First-principles data

- Zn3Mg2O5 in I-4m2, at 1.5 GPa: r2SCAN lattice constant a 3.219 Å, c-axis length 22.63 Å, density ρ 4.601 g/cm^3, nearest-neighbor distance averaged over all atoms 1.963 Å, min. Zn–1NN distance 1.970 Å, longest Zn–X distance (X = first-shell neighbor) 1.974 Å
- Pt2Ti2S3Se5 in Pm, under uniaxial strain of +2.25% in the [001] direction: rVV10 lattice constant a 6.283 Å, unit cell dimension b 3.628 Å, c-axis length 11.48 Å, density ρ 6.198 g/cm^3, nearest-neighbor distance averaged over all atoms 2.500 Å, min. S–1NN distance 2.445 Å
- AlGaN2 in R-3m, at 4 GPa: r2SCAN lattice constant a 2.907 Å, c-axis length 14.25 Å, density ρ 5.956 g/cm^3, nearest-neighbor distance averaged over all atoms 2.042 Å, min. Al–1NN distance 2.027 Å, longest Al–X distance (X = first-shell neighbor) 2.027 Å
- Na2Cs2SeTe in P4mm: HSE06 lattice constant a 5.157 Å, c-axis length 8.406 Å, density ρ 3.851 g/cm^3, nearest-neighbor distance averaged over all atoms 3.283 Å
- Na3Ba3AsSb2 in P-62m: HSE06 lattice constant a 8.413 Å, c-axis length 4.978 Å, density ρ 4.350 g/cm^3, nearest-neighbor distance averaged over all atoms 3.271 Å
- Ra2AsI in R-3m, under uniaxial strain of -3% in the [11-20] direction: r2SCAN lattice constant a 4.970 Å, c-axis length 26.07 Å, density ρ 5.953 g/cm^3, nearest-neighbor distance averaged over all atoms 3.460 Å, min. As–1NN distance 3.337 Å, longest As–X distance (X = first-shell neighbor) 3.375 Å
- AuCs3Br2 in Immm: r2SCAN lattice constant a 5.158 Å, unit cell dimension b 7.301 Å, c-axis length 15.53 Å, density ρ 4.291 g/cm^3, nearest-neighbor distance averaged over all atoms 3.651 Å, mean separation ⟨d⟩ between cesium and its 6 closest neighbors 3.652 Å
- YHSe2 in Pmn21: HSE06+D3 lattice constant a 4.155 Å, unit cell dimension b 8.489 Å, c-axis length 5.617 Å, density ρ 4.155 g/cm^3, nearest-neighbor distance averaged over all atoms 2.141 Å, mean Se NN distance 2.141 Å
- orthorhombic BaSi2, under uniaxial strain of +0.5% in the [001] direction: r2SCAN lattice constant a 9.030 Å, unit cell dimension b 6.746 Å, c-axis length 11.66 Å, density ρ 3.620 g/cm^3, nearest-neighbor distance averaged over all atoms 2.734 Å, min. Si–1NN distance 2.386 Å [measured: BaSi2 (Pnma): a = 8.92, b = 6.75, c = 11.57 Å (diffraction, on the paper's own axes); unstrained BaSi2 (orthorhombic BaSi2 type, Pnma): density = 3.54 g/cm³]
- Ga4PSb3 in Cm: r2SCAN lattice constant a 15.66 Å, unit cell dimension b 4.203 Å, c-axis length 7.281 Å, density ρ 5.281 g/cm^3, nearest-neighbor distance averaged over all atoms 2.516 Å, β angle of the conventional unit cell 117.6 deg
- Cd4S2SeTe in R3m: r2SCAN lattice constant a 4.317 Å, c-axis length 42.41 Å, density ρ 5.242 g/cm^3, nearest-neighbor distance averaged over all atoms 2.605 Å, min. Cd–1NN distance 2.534 Å, longest Cd–X distance (X = first-shell neighbor) 2.823 Å
- InGa4Sb5 in R3m, at 4.5 GPa: r2SCAN lattice constant a 4.285 Å, c-axis length 52.67 Å, density ρ 5.962 g/cm^3, nearest-neighbor distance averaged over all atoms 2.606 Å, min. Ga–1NN distance 2.583 Å, longest Ga–X distance (X = first-shell neighbor) 2.612 Å